Computed values

We ran HSE06@PBE on SrCaSn2O6 in No. 123 and found that its theoretical minimum vertical band gap is 3.785 eV. When yttrium orthoscandate (YScO3) in No. 194 (+0.8% uniaxial strain parallel to [1-100]) is calculated with GLLB-SC, the theoretical minimum vertical band gap is 6.300 eV. We ran optB88-vdW on TlInS2-III in P63/mmc (+2% biaxial strain in the (11-20) plane, other dimensions held) and found that its theoretical minimum vertical band gap is 1.209 eV. In experiments on unstrained TlInS2 (monoclinic layered, C2/c), the smallest direct gap is 2.28 eV (300 K, optical measurements). When zirconium trisulphide (ZrS3) in No. 11 (in the unit cell of TiS3) is calculated with HSE (remark: doubtful: the step to a band edge, which was taken from another method's bands, may not hold here), the theoretical minimum vertical band gap is 1.125 eV. In the lab, unstrained ZrS3 (ZrSe3 type, P21/m) shows a smallest direct gap of 2.57 eV (single crystal, E perpendicular to b, optical absorption). When body-centered tetragonal zinc(II) oxide is calculated with GW (G₀W₀@PBE), the theoretical minimum vertical band gap is 1.814 eV. In the lab, ZnO (P63mc) shows a band gap of 3.2 eV (300 K). We ran GGA-PBE on an ultrathin sheet of tungsten sulfide selenide (WSeS) and found that its theoretical minimum vertical band gap is 1.711 eV. We ran LDA on AlB5P6 in Amm2 and found that its theoretical minimum vertical band gap is 0.791 eV. We ran r²SCAN on In2Al8P5Sb5 in No. 8 (+1.5% uniaxial strain parallel to [010]) and found that its theoretical minimum vertical band gap is 0.833 eV. When wurtzite SnC in P63mc is calculated with LDA, the theoretical minimum vertical band gap is 1.281 eV. We ran HSE on boron nitride (BN) in No. 194 and found that its theoretical minimum vertical band gap is 6.604 eV. In the lab, BN (hexagonal layered, P63/mmc) shows a smallest direct gap of 6.36 eV (film, 300 K, photocurrent excitation spectroscopy). We ran PBE0@PBE on SnGe3O8 in No. 5 (in the unit cell of SnSi3O8) and found that its theoretical minimum vertical band gap is 5.353 eV. We ran r²SCAN on NaTaSO2 in No. 123 (+2% biaxial strain in (110), no Poisson relaxation) and found that its theoretical minimum vertical band gap is 1.625 eV. We ran PBE0@PBE on GaAlPSb in No. 25 (remark: doubtful: the step to a band edge, which was taken from another method's bands, may not hold here) and found that its theoretical minimum vertical band gap is 1.665 eV. When SnPtS4 in No. 164 is calculated with GW (G₀W₀@PBEsol), the theoretical minimum vertical band gap is 1.934 eV. When GaAlN2 in No. 156 (+2% biaxial strain in (11-20), no Poisson relaxation) is calculated with GLLB-SC, the theoretical minimum vertical band gap is 4.057 eV. When RbLiTa2O6 in Amm2 is calculated with GGA-PBEsol, the theoretical minimum vertical band gap is 2.850 eV.